Computed values

TaRh6In5 (space group R3m) by r²SCAN => volume per atom 18 Å³ per atom
Ta₂MnCo₅B₂ (space group P4/mbm, No. 127) by r²SCAN => bulk modulus 252 GPa
CoNi2Si6 (space group Immm) by r²SCAN => modulus of elasticity in shear 90 GPa, elastic modulus 233 GPa
TaNbC (space group P2₁/m, No. 11) by r²SCAN => formation energy -0.6 eV/atom
Rb₇SrCe₃GdS₁₂ (space group P2, No. 3) by r2SCAN+rVV10 => calculated electronic band gap 1.2 eV
YNi₄B(202̄1) surface (space group P6/mmm, No. 191), non-spin-polarized by r²SCAN => E_surf 2.2 J/m²
Zr₈ZnAl₅(010) surface (space group Cmmm, No. 65) by r²SCAN => E_surf 1.9 J/m²
CoGeSb (space group P2₁/c, No. 14) by r²SCAN (remark: the magnetic order is undecided) => magnetization M 0.0 Bohr magnetons per atom
Na3Ru4O12 (space group R-3) by r²SCAN => volume per atom 14 Å³ per atom
chromium diboride(112̄3) surface (space group R3̄m, No. 166) by r²SCAN => E_surf 2.5 J/m²
rutile niobium dioxide(100) surface by r²SCAN => E_surf 1.2 J/m²
MnSc4AlNb6O24 (space group P-1) by r²SCAN => mass per unit volume 4.93 g/cm^3, E_coh per atom 6.77 eV/atom
Y₂GaSn (space group P2₁/m, No. 11) by r²SCAN => formation energy -0.8 eV/atom
YCu4Be (space group P-6m2) by r²SCAN => magnetization M 0.0 Bohr magnetons per atom
Pt₂CoGa (space group I4/mmm, No. 139) by OFR2 => maximum magnetic moment on an individual atom 1.86 μB, saturation magnetization 0.44 T, magnitude of the spin polarisation P at the Fermi energy 7 %, energy advantage of parallel spin alignment over the best alternative arrangement 86 meV per magnetic atom
EuTa₇O₁₉ (space group P6₃22, No. 182) by r²SCAN (remark: the magnetic order is undecided) => maximum magnetic moment on an individual atom 6.05 μB, saturation magnetization 0.00 T, energy advantage of parallel spin alignment over the best alternative arrangement 0.0 meV per magnetic atom
Nb12N13 (space group P63/m) by r²SCAN => volume per atom 11 Å³ per atom
ZrVSi (space group I4/mmm, No. 139) by r²SCAN => volume per atom 16 Å³ per atom [experiment: ZrVSi (P4/nmm): volume = 16.41 Å³/atom (diffraction)]
Mg3ZnO4 (space group Pm-3m), put: acceptor, on: cation, density: 19, kelvin: 700, level: hse06-edges by py-sc-fermi, on r2SCAN's energies with HSE06's band edges => log₁₀ of the hole density p (cm⁻³) at 700 K 19.0, Fermi energy EF above the valence band maximum at 700 K 0.30 eV
Ba8Hf6O19 (space group P4/mmm) by r²SCAN => volume per atom 16 Å³ per atom
BaCu9Ge4 (space group I4/mcm), (001) surface by r²SCAN => molecular H₂O adsorption energy (DFT, r2SCAN) -0.66 eV
Ir₂Cu₃Ge₂(110) surface (space group Ibam, No. 72) by r²SCAN => workfunction 4.9 eV
CuMn2AlO6 (space group C2/c) by r2SCAN+U => maximum magnetic moment on an individual atom 3.28 μB, saturation magnetization 0.00 T, energy advantage of parallel spin alignment over the best alternative arrangement -9.9 meV per magnetic atom
Ni5Ge2Si3 (space group P21/c) by r²SCAN => modulus of elasticity in shear 79 GPa, elastic modulus 204 GPa